Calculated properties

## ordered CsNaSe0.5Te0.5 [P4mm]
HSE results
computed VBM–CBM gap: 2.82 eV

## FeAuBi3 [P21/m]
HISS results
computed VBM–CBM gap: 0.00 eV

## argentic fluoride [P21/c], under biaxial strain of -0.5% in the (001) plane
r²SCAN results
computed VBM–CBM gap: 0.00 eV
lab value: unstrained AgF2 (alpha-AgF2, Pbca): band gap 2.2 eV (ceramic, spectroscopic ellipsometry)

## SrNiF6 [R-3m], P = 4 GPa
M11 results
computed VBM–CBM gap: 9.70 eV

## PtCuAgZn [P4mm]
HSE results
computed VBM–CBM gap: 0.00 eV

## Sr2PdCuN [P4/mmm]
HSE results
remark: doubtful
computed VBM–CBM gap: 0.42 eV

## In2GaN3 [P-3m1], +2% biaxial strain in the (0001) plane
LDA (VWN) results
remark: doubtful: the gap is so narrow that the bands may be crossed or inverted
computed VBM–CBM gap: 0.07 eV

## Mg2GeZnO4 [Pmm2]
QSGW results
computed VBM–CBM gap: 3.38 eV

## ordered Al0.75Ga0.25O [P1], +1.2% uniaxial strain parallel to [001]
SCAN+rVV10 results
computed VBM–CBM gap: 2.73 eV

## ordered AuGaS1.5Se0.5 [C2]
HISS results
computed VBM–CBM gap: 2.09 eV

## Zn3Se2Te [P3m1]
sX-LDA results
computed VBM–CBM gap: 1.32 eV

## indium gallium zinc oxide [R3m], uniaxial [11-20] strain of -4.5%, laterally clamped
HSE results
computed VBM–CBM gap: 3.13 eV
lab value: unstrained InGaZnO4 (R-3m): band gap 3.5 eV (single crystal)